* hexagonal lanthanum oxysulfide, +1.5% (0001) biaxial strain: DFT (PBE) lattice parameter along the a axis 4.124 Å, cell length c 6.873 Å, mass per unit volume 5.608 g/cm3, mean NN distance 2.524 Å, d_min(S–first shell) 3.064 Å, longest S–neighbour distance in the first coordination sphere 3.064 Å [measured: unstrained La2O2S (hexagonal, P-3m1): a = 4.051, c = 6.943 Å, density = 5.81 g/cm³]
* trigonal FeNi₅ (space group P3̄m1, trigonal): DFT (PBE) lattice parameter along the a axis 2.495 Å, cell length c 12.26 Å, mass per unit volume 8.775 g/cm3, mean NN distance 2.490 Å
* orthorhombic MgZnO₂ (space group Pmn2₁, orthorhombic): DFT (PBE) lattice parameter along the a axis 3.271 Å, lattice parameter b 6.509 Å, cell length c 4.614 Å, mass per unit volume 4.114 g/cm3, mean NN distance 1.990 Å, minimum nearest-neighbour distance for Zn 2.004 Å
* monoclinic W₂GeSi₃ (space group C2/m, monoclinic), +1.5% [100] uniaxial strain: DFT (PBEsol) lattice parameter along the a axis 9.278 Å, lattice parameter b 9.123 Å, cell length c 4.577 Å, mass per unit volume 10.42 g/cm3, mean NN distance 2.620 Å, d_min(W–first shell) 2.610 Å
* hexagonal Zr₉V₄Ni (space group P6₃/mmc, hexagonal): DFT (PBE) lattice parameter along the a axis 8.846 Å, cell length c 8.075 Å
* monoclinic Dy₄MnS₇ (space group Cm, monoclinic): DFT (PBE) lattice parameter along the a axis 12.53 Å, lattice parameter b 3.807 Å, cell length c 11.46 Å, conventional-cell β 105.2 degrees
* Co2Ni2SiGe3 (space group Pm): DFT (PBEsol) lattice parameter along the a axis 5.280 Å, lattice parameter b 3.253 Å, cell length c 5.860 Å, mass per unit volume 7.940 g/cm3, mean NN distance 2.300 Å, conventional-cell β 90.22 degrees
* orthorhombic HfZr₃O₈ (space group Pmmm, orthorhombic): DFT (r2SCAN) lattice parameter along the a axis 3.593 Å, lattice parameter b 5.082 Å, cell length c 7.187 Å, mass per unit volume 7.342 g/cm3, mean NN distance 2.196 Å
* InGaSeTe (space group Fmmm), +2.4% uniaxial strain along [100]: DFT (PBE) lattice parameter along the a axis 6.800 Å, lattice parameter b 11.69 Å, cell length c 11.91 Å, mass per unit volume 5.490 g/cm3, mean NN distance 2.761 Å, d_min(Ga–first shell) 2.476 Å
* rock-salt PbTe (space group Fm-3m), at 1.5 GPa: DFT (PBEsol) lattice parameter along the a axis 6.376 Å, mass per unit volume 8.579 g/cm3, mean NN distance 3.188 Å, d_min(Pb–first shell) 3.188 Å, longest Pb–neighbour distance in the first coordination sphere 3.188 Å, volume change -3.071 % [measured: PbTe (Fm-3m) at ambient pressure: a = 6.46 Å (single crystal, 300 K); PbTe (altaite, Fm-3m) at ambient pressure: density = 8.2 g/cm³]
* rhombohedral Zn₅S₃Se₂ (space group R3m, rhombohedral): DFT (PBEsol) lattice parameter along the a axis 3.865 Å, cell length c 47.48 Å, mass per unit volume 4.712 g/cm3, mean NN distance 2.350 Å
* tetragonal BaPbZr₂O₆ (space group P4/mmm, tetragonal): DFT (LDA) lattice parameter along the a axis 4.139 Å, cell length c 8.271 Å, mass per unit volume 7.301 g/cm3, mean NN distance 2.235 Å, d_min(Zr–first shell) 2.047 Å, longest Zr–neighbour distance in the first coordination sphere 2.089 Å
* trigonal HgZnSe₂ (space group P3m1, trigonal), at 0.5 GPa: DFT (PBE) lattice parameter along the a axis 4.215 Å, cell length c 34.88 Å, mass per unit volume 6.561 g/cm3, mean NN distance 2.557 Å, d_min(Hg–first shell) 2.658 Å, longest Hg–neighbour distance in the first coordination sphere 2.675 Å
* monoclinic ZrTi₂SnS₈ (space group C2/m, monoclinic), +1.5% [100] uniaxial strain: PBE+D3(BJ) lattice parameter along the a axis 23.66 Å, lattice parameter b 3.516 Å, cell length c 6.099 Å, mass per unit volume 3.803 g/cm3, mean NN distance 2.489 Å, d_min(Zr–first shell) 2.532 Å
* monoclinic CoNiSi₄ (space group C2/m, monoclinic): DFT (PBE) lattice parameter along the a axis 12.62 Å, lattice parameter b 3.803 Å, cell length c 6.596 Å, mass per unit volume 4.902 g/cm3, mean NN distance 2.313 Å, conventional-cell β 100.1 degrees
* β-quartz silicon dioxide, -0.75% [11̄00] uniaxial strain: DFT (r2SCAN) lattice parameter along the a axis 5.035 Å, cell length c 5.566 Å, mass per unit volume 2.439 g/cm3, mean NN distance 1.608 Å, d_min(O–first shell) 1.607 Å, longest O–neighbour distance in the first coordination sphere 1.609 Å [measured: unstrained SiO2 (β-quartz, P6222): a = 5.01, c = 5.47 Å (high-temperature phase), density = 2.53 g/cm³ (high-temperature form)]
* hexagonal HfReS₂Se₂ (space group P6̄m2, hexagonal), +1.2% (0001) biaxial strain: rev-vdW-DF2 lattice parameter along the a axis 3.484 Å, cell length c 12.32 Å, mass per unit volume 7.528 g/cm3, mean NN distance 2.551 Å, d_min(Se–first shell) 2.650 Å, longest Se–neighbour distance in the first coordination sphere 2.650 Å
* monoclinic AgCuO₂ (space group C2/m, monoclinic), -1% (001) biaxial strain: DFT (PBE) (remark: doubtful) lattice parameter along the a axis 6.489 Å [measured: AgCuO2 (C2/m): a = 6.076, b = 2.809, c = 5.873 Å (neutron powder diffraction, on the paper's own axes)]
* cubic Ba₂ZrTiO₆ (space group Fm3̄m, cubic): DFT (LDA) lattice parameter along the a axis 8.090 Å, mass per unit volume 6.394 g/cm3, mean NN distance 2.154 Å, d_min(O–first shell) 1.963 Å, longest O–neighbour distance in the first coordination sphere 2.082 Å
* orthorhombic CrTaSe₄ (space group Cmmm, orthorhombic): DFT (PBE) lattice parameter along the a axis 8.542 Å, lattice parameter b 8.769 Å, cell length c 3.621 Å, mass per unit volume 6.720 g/cm3, mean NN distance 2.511 Å
* β-TaNO (space group P2₁/c, monoclinic): DFT (LDA) lattice parameter along the a axis 4.929 Å, lattice parameter b 5.004 Å, cell length c 5.150 Å, mass per unit volume 11.20 g/cm3, mean NN distance 2.014 Å, conventional-cell β 99.87 degrees [measured: a = 4.968, b = 5.037, c = 5.185 Å (powder, on the paper's own axes)]
* trigonal Cu₂InGaO₄ (space group P3̄m1, trigonal), -1.2% (0001) biaxial strain: DFT (PBE) lattice parameter along the a axis 3.153 Å, cell length c 11.74 Å, mass per unit volume 6.169 g/cm3, mean NN distance 1.926 Å, d_min(O–first shell) 1.862 Å, longest O–neighbour distance in the first coordination sphere 2.065 Å
* orthorhombic InCuO (space group Pma2, orthorhombic): rev-vdW-DF2 lattice parameter along the a axis 6.489 Å, lattice parameter b 3.773 Å, cell length c 8.641 Å, mass per unit volume 6.104 g/cm3, mean NN distance 1.974 Å
* AuNiSb2 (space group P-3m1): DFT (PBE) lattice parameter along the a axis 4.209 Å, cell length c 5.448 Å, mass per unit volume 9.917 g/cm3, mean NN distance 2.687 Å